Computed values

Crystal	Space group	System	Functional	Remark	Result	experiment
Cu2AlGaO4	P-3m1, No. 164	neutral Ga on the Al site, 32-atom cell	PBE	-	mean outward shift of the defect site's first shell of neighbours 0.058 Å; largest shift of a host atom 0.059 Å	-
Bi2InSbTe6	-	nanosheet	HSE03	-	calculated widest gap near the Fermi level 0.885 eV; calculated gap between filled and empty levels 0.885 eV	-
VMoH	Cm	(010) surface, 4.7 Å film	PBEsol	doubtful: it includes the strain energy of another functional's geometry	surface energy 2.94 J/m²	-
ordered Mg0.5Cd0.5Cl2	C2/m, No. 12	nanosheet, 2 layers	PBEsol+D3(BJ)	-	ionization potential 7.88 eV	-
(10-10) In5GaP6 surface	P31m, No. 157	18.7 Å film	PW91	-	electron affinity 4.20 eV	-
MoSiC2	P63mc, No. 186	-	PBEsol	-	density of states within about 0.2 eV of the Fermi level 0.350 states/eV per atom; shear modulus (Hill average) 101.8 GPa; Young's modulus (Hill average) 265.2 GPa; elastic constant C11 377.6 GPa; elastic constant C12 155.8 GPa; elastic constant C13 125.1 GPa	-
AlTaO4	Pbcn	(010) surface, 11.4 Å film	PBE	-	surface energy 1.14 J/m²	-
(110) chalcopyrite-type ZnSnP2 surface	-	8.0 Å film	PBE	-	ionization potential 5.09 eV	ZnSnP2 (I-42d): ionisation energy = 5.2 eV
OsPt4	R-3m	-	rev-vdW-DF2	-	density of states within about 0.4 eV of the Fermi level 1.146 states/eV per atom	-
ilmenite-type MnNiO3	R-3, No. 148	neutral Mn vacancy defect, 40-atom cell	r2SCAN	-	net spin moment of the cell 7 μB; largest spin moment on one atom 2.437 μB	-
(11-20) KBiO3 surface	R-3c, No. 167	9.1 Å film	PBE	-	mean distance to the nearest neighbour 2.202 Å; distance between the film's outermost nuclei 8.646 Å; shortest distance between two atoms 1.992 Å	-
ZnCdRh4O8	F-43m	-	HSE06@PBE	-	calculated widest gap near the Fermi level 2.403 eV; calculated gap between filled and empty levels 2.403 eV	-
(010) Ge2N2O surface	Cmc21, No. 36	11.7 Å film	HSE06@PBE	-	electron affinity 4.53 eV	-
(101) Zr2Ni surface	I4/mcm, No. 140	4.0 Å film	MACE-MPA-0 (machine-learned potential)	-	surface energy 1.72 J/m²	-
RbKTiCl6	F-43m	neutral K-on-Rb antisite, 36-atom cell, from the pure elements	PBE	doubtful: it includes the strain energy of another functional's geometry	formation energy 0.04 eV	-
(010) GeSi2 surface	Imm2, No. 44	11.8 Å film, hydrogen-capped	PBE+rVV10L	-	electron affinity 3.65 eV	-
ordered MgS0.25Se0.75	R3m, No. 160	neutral Mg vacancy defect (site 2 of 4), 32-atom cell	mBJ	-	net spin moment of the cell 2 μB; largest spin moment on one atom 0.448 μB	-
LaGa2	Imma	-	r2SCAN+D3(BJ)	doubtful: it includes the strain energy of another functional's geometry	formation energy -0.73 eV per atom	LaGa2 (P6/mmm): formation enthalpy = -207.6 kJ/mol (298 K, direct synthesis calorimetry)
HfVS4	C2/m, No. 12	-	PBE+D3(BJ)	-	density of states within about 0.2 eV of the Fermi level 0.473 states/eV per atom; spin polarisation near the Fermi level 83.59 %; largest spin moment on one atom 0.930 μB	-
Hg2Zn2S3Se	P3m1, No. 156	-	PBE	-	bulk modulus 56 GPa	-
cubic PdSe2	-	-	LDA	doubtful: it includes the strain energy of another functional's geometry	formation energy -0.24 eV per atom	-
NiCuAl2	P4/mmm	(110) surface, 8.2 Å film	MACE-MPA-0 (machine-learned potential)	-	surface energy 1.23 J/m²	-
(11-20) ordered Mg0.5Zn0.5Se surface	R3m, No. 160	4.1 Å film	r2SCAN	-	calculated band gap 3.30 eV	-
rhombohedral Bi2Te3	R-3m	sheet, 1 layer	r2SCAN+D3(BJ)	-	ionization potential 5.62 eV	Bi2Te3 (R-3m): ionisation energy = 5.3 eV (photoemission threshold)
YSc3Al2N6	Pmm2, No. 25	-	PBEsol	doubtful	mean electron effective mass 0.28 electron masses	-
GeSiO3	R-3	sheet, 1 layer	HSE06@PBE	-	calculated smallest direct gap 5.746 eV	-
(100) anatase HfO2 surface	I41/amd, No. 141	7.9 Å film	PBE0@PBE	-	electron affinity 1.54 eV	HfO2 (phase not stated): electron affinity = 2.7 eV
(010) BaSrCuO3 surface	Imm2, No. 44	6.0 Å film	SevenNet-l3i5 (machine-learned potential)	-	surface energy 0.82 J/m²	-
CaB2PtO6	R-3, No. 148	-	PBE	-	lattice constant a 4.843 Å; lattice constant c 16.21 Å	-
MnFeGe2	P21	(001) surface, 4.7 Å film	PBE	-	mean distance to the nearest neighbour 2.397 Å; distance between the film's outermost nuclei 3.079 Å; shortest distance between two atoms 2.383 Å	-
TaNbCN	R3m, No. 160	-	PET-OMat-S (machine-learned potential)	-	volume 11.2 Å³ per atom	-
ordered AlSe0.5S0.5	P63mc, No. 186	nanosheet, 2 layers	PBE+D3	-	calculated band gap 1.69 eV	-